Calculated properties

evGW0@r²SCAN gives InAlN2 (R3m) a computed band gap of 2.05 eV. In experiments on Al0.5In0.5N (alloy, wurtzite, P63mc), the optical gap is 2.56 eV (film, sputtered on sapphire, degenerate n-type 10^20-10^21 cm-3, Burstein-Moss shifted).
HSE06 gives MgZn3O4 (P-43m) (at 2 GPa) a computed band gap of 2.95 eV. Experimentally, MgZn3O4 (alloy, P63mc) has a band gap of 3.83 eV (film, optical absorption).
HSE06 gives WAl5 (R32) a computed band gap of 0.00 eV.
HISS gives Ta₄Nb₂C₅N (No. 8) a computed band gap of 0.00 eV.
HSE06 gives Sc2CrAuC (P4/mmm) (at 4 GPa) a computed band gap of 0.00 eV.
PBEsol gives ZnIn₂SnO₆ (No. 146) (uniaxial strain ε = -2.4% along [0001]) a computed band gap of 1.17 eV.
HSE06 gives Ga₂N (No. 141) a computed band gap of 0.00 eV.
r²SCAN+SOC predicts that MgHfZnGa (No. 47) has a computed band gap of 0.00 eV.
HSE06 gives HfVInN (No. 164) (using the HfTiInN cell parameters) a computed band gap of 0.00 eV.
WC gives RbRhTe₂ (No. 166) a computed band gap of 0.48 eV.
B1WC predicts that wurtzite MgTe (+3% (0001) biaxial strain, out-of-plane dimension fixed) has a computed band gap of 3.00 eV. Experiment gives unstrained MgTe (β, wurtzite, P63mc) a band gap of 3.49 eV (direct).
MS2 gives MgPdZn₂ (No. 123) a computed band gap of 0.00 eV.
HSE06 predicts that AlB3N4 (P-4m2) has a computed band gap of 4.64 eV.
HSE03 predicts that CdZnS₂ (No. 31) has a computed band gap of 2.39 eV.
B3PW91 predicts that Mg2Cd2HgSeTe4 (Cm) has a computed band gap of 1.87 eV.
TPSS gives Zr₂AgZn (No. 123) a computed band gap of 0.00 eV.
HSE06 predicts that YAgZrS₄ (No. 74) has a computed band gap of 1.47 eV.
HSE06 predicts that InBSb2 (Pmm2) has a computed band gap of 0.00 eV.
HSE06 gives InAu₂Al (No. 123) a computed band gap of 0.00 eV.
GW (G0W0 from r²SCAN) predicts that MgZnCd2STe3 (Pm) has a computed band gap of 1.56 eV.
r2SCAN gives MgLa2Zn (P4/mmm) a computed band gap of 0.00 eV.
HISS gives TaIr (No. 141) a computed band gap of 0.00 eV.
HSE06 predicts that BeZn₄Se₅ (No. 82) has a computed band gap of 2.88 eV.
PBEsol+DMFT predicts that Heusler VNi₂Sn has a computed band gap of 0.00 eV.
HSE06 gives Ca₂La₄Pb₂ON (No. 139) (using the Ca₂La₄Sn₂ON cell parameters) a computed band gap of 0.00 eV.
PBEsol predicts that Ta2VN3 (P63/mmc) has a computed band gap of 0.00 eV.
HSE06+D3(BJ) predicts that SiP (C2/m) (+3% uniaxial strain along [010], other dimensions held) has a computed band gap of 1.06 eV. In experiments on unstrained SiP (Cmc21), the band gap is 1.71 eV.
HSE06 gives OsTeSe (No. 31) (using the FeTeSe cell parameters) a computed band gap of 1.28 eV.
PBE0-1/3+SOC predicts that Rb₂NaLiZn₂O₄ (No. 8) has a computed band gap of 4.81 eV.
PBEsol gives Cd5Sn3Se8 (R-3m) (+3% biaxial strain in the (0001) plane, other dimensions held) a computed band gap of 0.00 eV.
HSE06 gives Pb₂Sn₂TeS₂Se (No. 8) a computed band gap of 0.57 eV.
HSE06 predicts that CsIn₂ (No. 74) has a computed band gap of 0.00 eV.